Simulation summary

Compound  Symmetry  System  Functional  Formation energy per atom [eV/atom]  experimental value
F6 Ge1 K2  P-3m1  -  HSE06 hybrid DFT  -2.87  formation enthalpy -2603 kJ/mol (at 298 K, by solution calorimetry)
BeIn2O4  Pnma  -  r2SCAN meta-GGA  -2.12  -
Cu2 La2 Sn1  P4/mbm  -  r2SCAN meta-GGA  -0.46  -
Ga1 Mn2 O6 Pa1  R3  -  r2SCAN meta-GGA  -2.55  -
As2 Ta1  C2/m  -  r2SCAN meta-GGA  -0.54  -
Cu2 Gd2 Sn1  Cmmm  -  r2SCAN meta-GGA  -0.47  -
Ge2 O6 Zr1  P-31m  -  r2SCAN meta-GGA  -2.44  -
CoNb2O6  P42/mnm  -  r2SCAN meta-GGA  -2.52  -
Bi4In2S9  P-3c1  -  HSE06+D3  -0.45  -
Co3 Ga2 Mn3  P-4m2  -  r2SCAN meta-GGA  -0.24  -
N2 Sc1 Ti2  C2/m  -  r2SCAN meta-GGA  -1.67  -
Fe2 Mn1 Si1  Fm-3m  -  r2SCAN meta-GGA  -0.18  -
TiNbB4  Immm  -  r2SCAN meta-GGA  -0.95  -
Ho2 In1 Te1  Cmcm  -  r2SCAN+rVV10  -1.11  -
Ba6Bi3O  Cmc21  -  DFT (PBEsol)  -1.21  -
Ni2 Sc2 Tl1  Cmmm  -  r2SCAN meta-GGA  -0.45  -
Ca2NiIrI  P-6m2  -  r2SCAN meta-GGA  -0.83  -
Al8 Co1 Mg2  P4/mmm  -  r2SCAN meta-GGA  -0.10  -
La4 Te3 Zn1  R-3m  -  rev-vdW-DF2  -1.23  -
Ca4 S1 Te3  R3m  -  r2SCAN meta-GGA  -1.74  -
Ba2 Gd1 Mo1 O6  C2/m  -  r2SCAN+U  -3.04  -
cubic Be3N2  -  -  r2SCAN+rVV10  -1.26  formation enthalpy -569 kJ/mol (298 K)
Ti3IrO  Cmcm  -  vdW-DF-cx  -1.55  -
Al1 Ca2 N3 Sr1  P21/c  -  r2SCAN meta-GGA  -1.14  -
B1 K3 P2  C2/c  -  r2SCAN meta-GGA  -0.55  -
YIn5  Cmmm  -  r2SCAN meta-GGA  -0.28  -
Cu1 Sb3 Sc2  P21/m  treated as non-magnetic  r2SCAN+rVV10  -0.61  -
Cd4Te3S  Pmn21  -  r2SCAN+rVV10  -0.57  -
B2 Nb1 Ta1  Amm2  -  r2SCAN meta-GGA  -0.87  -
Zn2SnGeP4  I-4  -  HSE06 hybrid DFT  -0.27  -
MnP-type MoAs  Pnma  -  DFT (PBEsol)  -0.29  -
Ga1 O3 Si1  I41/a  -  r2SCANh  -2.41  -